Calculated properties

Lu2OCl4 [P42/nnm, #134] was studied in r2SCAN meta-GGA, where its calculated E_g equals 3.1 eV.
Within r2SCAN meta-GGA, PaON [P4/nmm] is found to have a calculated E_g of 2.0 eV.
β-BaCu4S3 was studied in HSE06 hybrid DFT, where its calculated E_g equals 0.9 eV.
Within HSE06 hybrid DFT, cubic PSN [Fm-3m, #225] is found to have a calculated E_g of 3.6 eV. In experiments on Pb2ScNbO6 (alloy, Pm-3m), the band gap is 3.2 eV (optical absorption edge).